First-principles data

- Ga₂Al₃P₂As₃ (Cm, No. 8): PBE VRH shear modulus G 43.39 GPa, Hill-averaged Young's modulus 108.1 GPa
- YAg2Au2In (Imm2): LDA atomic volume 19.0 Å³ per atom
- Ni₃Al₄ (001) surface (C2/m, No. 12), 4.5 Å slab: PBEsol ⟨dNN⟩ 2.375 angstrom, vertical distance between the film's topmost and bottommost nuclei 2.861 angstrom, shortest interatomic distance 2.367 angstrom
- HfTiV₂O₈, 2D sheet: PBEsol magnetization M 0.17 μB per atom
- stishovite (silica) (P4₂/mnm, No. 136), (100) face, 18.9 Å slab: HSEsol calculated band gap 6.47 eV; vs experimental value: bulk SiO2 (P42/mnm): optical gap 8.75 eV (single crystal, 290 K, optical absorption threshold)
- In₂Ga₂STe₃ (P3m1, No. 156), Mg(In) (next to 1 In and 3 S), doped with 25% magnesium: MS2 calculated largest spacing between adjacent energy levels near the Fermi level 0.381 eV, calculated E_LUMO − E_HOMO 0.000 eV
- yttrium orthoaluminate (R3̄c, No. 167): PBE lattice constant a 5.311 angstrom, c-axis lattice parameter 12.76 angstrom, volumetric mass density 5.237 g/cm3, ⟨dNN⟩ 1.977 angstrom, mean separation ⟨d⟩ between yttrium and its 3 closest neighbors 2.236 angstrom; vs experimental value: YAlO3 (Pnma): density 5.37 g/cm³ (298 K, Ce-activated)
- tetragonal silicon disulfide (110) surface, 9.5 Å slab: PBEsol ⟨dNN⟩ 2.084 angstrom, vertical distance between the film's topmost and bottommost nuclei 9.330 angstrom, shortest interatomic distance 1.947 angstrom
- wurtzite cadmium sulfide (112̄0) surface, 12.6 Å slab: HSE06@PBE calculated band gap 2.46 eV; vs experimental value: bulk CdS (P63mc): band gap 2.5 eV
- Zr₅CN₄ (110) surface (I4/mmm, No. 139), 6.9 Å slab: PBE density of states within about 0.2 eV of the Fermi energy 0.266 states/eV per atom
- Na₃Ag₂F₅ (Immm, No. 71): SevenNet-0 (machine-learned potential) VRH shear modulus G 14.76 GPa, Hill-averaged Young's modulus 39.75 GPa
- YScInN₃ (110) surface (I4mm, No. 107), 9.5 Å slab: HSE06 calculated smallest valence-to-conduction band gap at the same k-point 1.599 eV